{"compound": "scandium thallium boride (Sc3TlB)", "space_group": "No. 221", "system": "compare: mixture", "measured": "volume 18.47 Å³/atom (diffraction)", "method": "LDA", "volume V calculated within the local density approximation (LDA) [Å3/atom]": 19.20, "LDA-calculated formation enthalpy ΔHf at 0 K [eV per atom]": -0.403}
{"compound": "magnesium peroxide", "space_group": "No. 205", "system": "compare: mixture", "measured": "formation enthalpy -622 kJ/mol (298 K)", "method": "LDA", "volume V calculated within the local density approximation (LDA) [Å3/atom]": 9.07, "LDA-calculated formation enthalpy ΔHf at 0 K [eV per atom]": -2.038}
{"compound": "cerium nickel silicide (CeNi9Si4)", "space_group": "No. 140", "system": "compare: elements", "measured": "volume 12.59 Å³/atom (diffraction)", "method": "LDA", "volume V calculated within the local density approximation (LDA) [Å3/atom]": 11.70, "LDA-calculated formation enthalpy ΔHf at 0 K [eV per atom]": -0.648, "largest atomic magnetic moment in the local density approximation [μ_B]": 0.00}
{"compound": "sodium iron palladium oxide (NaFePd2O6)", "space_group": "No. 12", "system": "compare: mixture", "method": "LDA", "volume V calculated within the local density approximation (LDA) [Å3/atom]": 11.58, "LDA-calculated formation enthalpy ΔHf at 0 K [eV per atom]": -1.084, "largest atomic magnetic moment in the local density approximation [μ_B]": 1.07}
{"compound": "thorium nickel arsenide (Th7Ni3As14)", "space_group": "No. 44", "system": "compare: mixture", "method": "LDA", "volume V calculated within the local density approximation (LDA) [Å3/atom]": 20.82, "LDA-calculated formation enthalpy ΔHf at 0 K [eV per atom]": -1.014}
{"compound": "terbium scandium sulfide (Tb3ScS6)", "space_group": "No. 146", "system": "compare: structure", "method": "LDA", "remark": "4f levels left out", "volume V calculated within the local density approximation (LDA) [Å3/atom]": 23.13, "LDA-calculated formation enthalpy ΔHf at 0 K [eV per atom]": -2.068}
{"compound": "Sc3Pt2", "space_group": "R-3", "system": "compare: structure", "method": "LDA", "volume V calculated within the local density approximation (LDA) [Å3/atom]": 19.05, "LDA-calculated formation enthalpy ΔHf at 0 K [eV per atom]": -1.045}
{"compound": "rock-salt tin monosulfide", "space_group": "No. 225", "system": "compare: structure", "measured": "volume 24.39 Å³/atom (diffraction); SnS (Pnma): formation enthalpy -100 kJ/mol", "method": "LDA", "volume V calculated within the local density approximation (LDA) [Å3/atom]": 23.05, "LDA-calculated formation enthalpy ΔHf at 0 K [eV per atom]": -0.462}
{"compound": "rhodium copper silicide (Rh2CuSi)", "space_group": "No. 225", "system": "compare: mixture", "method": "LDA", "volume V calculated within the local density approximation (LDA) [Å3/atom]": 12.06, "LDA-calculated formation enthalpy ΔHf at 0 K [eV per atom]": -0.580}
{"compound": "Pr5Pt3Au", "space_group": "P63/mcm", "system": "compare: mixture", "method": "LDA", "remark": "4f levels left out", "volume V calculated within the local density approximation (LDA) [Å3/atom]": 24.48, "LDA-calculated formation enthalpy ΔHf at 0 K [eV per atom]": -0.749}
{"compound": "α-PtO2", "space_group": "P-3m1", "system": "compare: structure", "measured": "PtO2 (phase not stated): formation enthalpy -133.98 kJ/mol, or -0.46287 eV/atom (298 K)", "method": "LDA", "volume V calculated within the local density approximation (LDA) [Å3/atom]": 11.09, "LDA-calculated formation enthalpy ΔHf at 0 K [eV per atom]": -0.760}
{"compound": "B2 LaMg", "space_group": "Pm-3m", "system": "compare: elements", "measured": "volume 31.29 Å³/atom (diffraction), formation enthalpy -4.3 kcal/mol (298 K)", "method": "LDA", "volume V calculated within the local density approximation (LDA) [Å3/atom]": 28.75, "LDA-calculated formation enthalpy ΔHf at 0 K [eV per atom]": -0.079}